Computed values

r2SCAN meta-GGA gives In10Rh2ZrCa (Pmmm) (-3.6% strain applied along the [001] axis) a density of states within about 0.4 eV of the Fermi energy of 0.361 states/eV per atom.

Measurements on unstrained FeNi (alloy, Fm-3m) find an ordered moment of 2.6 μB (for Fe, neutron diffuse scattering). WC predicts that tetrataenite (FeNi) (+0.75% strain applied along the [001] axis) has a density of states within about 0.2 eV of the Fermi energy of 0.654 states/eV per atom, an average Fermi velocity of 4.557 10⁵ m/s, a spin polarization around the Fermi energy of -38.65 % and a largest local magnetic moment (spin contribution) of 2.607 Bohr magnetons.

HSE06 hybrid DFT predicts that AgLa3SiS7 (P63) (-1.5% biaxial (0001) strain at constant perpendicular cell length) has a computed band-gap energy of 2.93 eV.

GGA-PBEsol gives Hf2Si4C3Ge3 (P3m1) a density of states within about 0.4 eV of the Fermi energy of 0.138 states/eV per atom.

WC predicts that ZrRuN2 (R-3m) (+3.6% shear strain between [0001] and [1-100]) has a computed band-gap energy of 0.31 eV.

DFT-LDA gives ordered Hf0.75Zr0.25O2 (P-4m2) a computed band-gap energy of 4.21 eV.

r²SCAN+rVV10 predicts that ordered Cs0.5K0.5YCdN2 (I-42m) (ε_biax = -0.8% in the (001) plane) has a computed minimum direct band gap of 1.429 eV.

DFT-LDA predicts that Co8Ta3Ti (P3m1) (+0.75% strain applied along the [0001] axis) has a density of states within about 0.4 eV of the Fermi energy of 1.392 states/eV per atom, a strain energy per atom of 0.673 meV atom⁻¹ and a uniaxial stress (tension positive) of 2.764 GPa.

As measured, unstrained Ge3N4 (α, P31c) has a = 8.196, c = 5.93 Å and a density of 5.25 g/cm³. r2SCAN meta-GGA gives alpha-Ge3N4 (ε_biax = +2% in the (0001) plane) a unit-cell parameter a of 8.386 Å, a c of 5.876 Å, a volumetric mass density of 5.085 g cm⁻³, a mean nearest-neighbor separation of 1.846 Å, a min. Ge–1NN distance of 1.837 Å and a d_max from Ge to its first coordination shell of 1.866 Å.

r2SCAN meta-GGA gives ordered Ge0.5Si2.5N4 (I-4) (+2.25% biaxial (100) strain at constant perpendicular cell length) a computed band-gap energy of 3.65 eV.

r2SCAN meta-GGA predicts that ordered WSe0.5Te1.5 (P3m1) (ε_biax = -1.6% in the (0001) plane) has a computed band-gap energy of 0.79 eV.

As measured, FeCl2 (hexagonal, R-3m) has an ordered moment of 4.4 μB (for Fe, neutron diffraction). vdW-DF predicts that 1T-FeCl2 has a density of states within about 0.2 eV of the Fermi energy of 1.055 states/eV per atom, an average Fermi velocity of 1.134 10⁵ m/s, a spin polarization around the Fermi energy of -100 % and a largest local magnetic moment (spin contribution) of 3.611 Bohr magnetons.

GGA-PBE gives In3Ni (P4/mmm) a volumetric mass density of 7.773 g cm⁻³, a mean nearest-neighbor separation of 2.854 Å, a unit-cell parameter a of 3.152 Å, a c of 8.670 Å and a ⟨d⟩ from the Ni site to its 12 NNs of 2.888 Å.

PET-MAD-S 1.6 (machine-learned potential) predicts that Hf2Ba2P3Cl3 (P-6m2) has an average volume per atom of 25.7 Å^3/atom.

DFT-LDA gives Al2GaAsSb2 (Imm2) a lowest q = 0 optical phonon frequency ν_opt (minus sign if imaginary) of 65.38 cm-1.

PET-OMat-S (machine-learned potential) predicts that YGaSc2N4 (Imm2) (remark: without LO-TO splitting) has a highest Γ-point phonon frequency of 638 cm-1.

DFT-LDA gives a sheet of InS an ionization potential (IP) of 6.59 eV.

GFN1-xTB (tight binding) predicts that MoW2NbSe8 (Pmm2) (under uniaxial strain of +2% in the [001] direction, other dimensions fixed) has a strain energy per atom of 3.269 meV atom⁻¹ and a uniaxial stress (tension positive) of 2.708 GPa.

PET-OMat-S (machine-learned potential) predicts that NiMn2Fe (P4/mmm) (remark: not the ground state; without LO-TO splitting) has a highest Γ-point phonon frequency of 274 cm-1.

GGA-PBEsol gives layered α-AlLiO2 (ε_biax = +2.4% in the (0001) plane) (remark: without LO-TO splitting) a highest Γ-point phonon frequency of 685 cm-1.

r2SCAN meta-GGA predicts that Na3AsS4 (I-43m) (fixed Na3SbS4 cell) has a computed minimum direct band gap of 2.066 eV.

PET-OMat-S (machine-learned potential) predicts that Ru9Rh (P-6m2) (+2.4% biaxial strain in the (0001) plane, other dimensions held) has a strain energy per atom of 31.85 meV atom⁻¹ and a mean in-plane normal stress in the tension-positive convention of 14.29 GPa.

GGA-PBE predicts that CuLiO2 (Cmcm) (remark: doubtful: it includes the strain energy of another functional's geometry) has a total-energy difference E − E_C2/m of 45.88 meV atom⁻¹.

GGA-PBE predicts that a nanosheet of B3P2N has an E_vac − E_CBM of 3.68 eV.

GGA-PBEsol gives ZrCe3O8 (P4/mmm) (P-4m2 symmetry prior to optimization) a volumetric mass density of 7.068 g cm⁻³, a mean nearest-neighbor separation of 2.289 Å, a unit-cell parameter a of 3.753 Å, a c of 10.67 Å and a d_min(Zr–any atom) of 2.247 Å.

DFT-LDA gives hexagonal WC (P-6m2) (remark: without LO-TO splitting) a highest Γ-point phonon frequency of 634 cm-1.

GGA-PBE predicts that Zn7S4Se3 (R3m) (ε_biax = -0.75% in the (0001) plane) has an average volume per atom of 21.5 Å^3/atom.

GGA-PBEsol predicts that BaHfO2 (R3m) has an average volume per atom of 19.7 Å^3/atom.

GGA-PBE gives ZrW3O8 (P-4m2) an average volume per atom of 12.1 Å^3/atom.

GGA-PBEsol gives ordered Ba0.5Sr0.5ZrO3 (Amm2) a formation energy per atom of -3.38 eV atom⁻¹.

PBE+D3(BJ) gives MoTaSe4 (P-6m2) (ε_biax = -1.5% in the (0001) plane) a computed band-gap energy of 0.00 eV.

Stillinger-Weber (force field) gives ordered Cd0.75Hg0.25S0.25Te0.75 (Pmm2) a lowest q = 0 optical phonon frequency ν_opt (minus sign if imaginary) of 53.95 cm-1.